formula	space group	lab value	method	remark	result
Fe<sub>3</sub>AlSn<sub>2</sub>	P6/mmm	-	r2SCAN meta-GGA	-	largest atom-resolved magnetic moment 2.43 Bohr magnetons; saturation magnetization 0.00 T; modulus of the electron spin polarization P(E<sub>F</sub>) 0.00 %; energetic preference for ferromagnetism over the lowest-lying alternative ordering -12 meV per magnetic atom
Al<sub>5</sub>Se<sub>8</sub>	P-4	-	r2SCAN+rVV10	the magnetic order is undecided	largest atom-resolved magnetic moment 0.12 Bohr magnetons; saturation magnetization 0.04 T; modulus of the electron spin polarization P(E<sub>F</sub>) 100 %
NbWO<sub>5</sub>	P4/n	-	r2SCAN+U	-	largest atom-resolved magnetic moment 0.32 Bohr magnetons; saturation magnetization 0.00 T; energetic preference for ferromagnetism over the lowest-lying alternative ordering -33 meV per magnetic atom
Ti<sub>6</sub>Fe<sub>7</sub>	I4/mmm	-	r2SCAN meta-GGA	the magnetic order is undecided	largest atom-resolved magnetic moment 2.48 Bohr magnetons; saturation magnetization 0.26 T; modulus of the electron spin polarization P(E<sub>F</sub>) 12 %; energetic preference for ferromagnetism over the lowest-lying alternative ordering 0.5 meV per magnetic atom
Gd<sub>2</sub>CF<sub>2</sub>	P-3m1	-	r2SCAN meta-GGA	-	largest atom-resolved magnetic moment 6.92 Bohr magnetons; saturation magnetization 0.00 T; energetic preference for ferromagnetism over the lowest-lying alternative ordering -4 meV per magnetic atom
MgHf<sub>2</sub>CoNi<sub>2</sub>Sb<sub>3</sub>	Pnma	-	r2SCAN meta-GGA	-	largest atom-resolved magnetic moment 0.83 Bohr magnetons; saturation magnetization 0.00 T; modulus of the electron spin polarization P(E<sub>F</sub>) 0.00 %; energetic preference for ferromagnetism over the lowest-lying alternative ordering -22 meV per magnetic atom
Sc<sub>2</sub>Os<sub>3</sub>Ge	R-3m	-	r2SCAN meta-GGA	the magnetic order is undecided	largest atom-resolved magnetic moment 0.46 Bohr magnetons; saturation magnetization 0.16 T; modulus of the electron spin polarization P(E<sub>F</sub>) 5 %; energetic preference for ferromagnetism over the lowest-lying alternative ordering 3 meV per magnetic atom
MnF<sub>2</sub> (manganese difluoride)	Pa-3	MnF2 (P42/mnm): ordered moment = 5.12 μB (for Mn, neutron powder diffraction)	r2SCAN meta-GGA	-	largest atom-resolved magnetic moment 4.26 Bohr magnetons; saturation magnetization 0.00 T; energetic preference for ferromagnetism over the lowest-lying alternative ordering -24 meV per magnetic atom
Co3Sn2Ge	P6/mmm	-	r2SCAN meta-GGA	-	largest atom-resolved magnetic moment 1.15 Bohr magnetons; saturation magnetization 0.00 T; modulus of the electron spin polarization P(E<sub>F</sub>) 0.00 %; energetic preference for ferromagnetism over the lowest-lying alternative ordering -45 meV per magnetic atom
MgMnSn	Pnma	-	r2SCAN meta-GGA	-	largest atom-resolved magnetic moment 4.00 Bohr magnetons; saturation magnetization 0.00 T; modulus of the electron spin polarization P(E<sub>F</sub>) 0.00 %; energetic preference for ferromagnetism over the lowest-lying alternative ordering -71 meV per magnetic atom
CdCrTe<sub>2</sub>	I-42d	-	r2SCAN meta-GGA	-	largest atom-resolved magnetic moment 3.70 Bohr magnetons; saturation magnetization 0.36 T; modulus of the electron spin polarization P(E<sub>F</sub>) 100 %; energetic preference for ferromagnetism over the lowest-lying alternative ordering 59 meV per magnetic atom
Ti2W	P-3m1	-	r2SCAN meta-GGA	-	largest atom-resolved magnetic moment 0.44 Bohr magnetons; saturation magnetization 0.00 T; modulus of the electron spin polarization P(E<sub>F</sub>) 0.00 %; energetic preference for ferromagnetism over the lowest-lying alternative ordering -11 meV per magnetic atom